Simulation summary

At the MACE-MPA-0+D3(BJ) (machine-learned potential) level, N$_2$ScY [C2, #5] shows a volume per atom of 12.9 Å³/atom. At the LDA level, bcc Ta (-0.5% biaxial strain in the (111) plane) shows a volume per atom of 17.1 Å³/atom. As measured, unstrained Ta (Im-3m) has a volume of 18.06 Å³/atom (diffraction).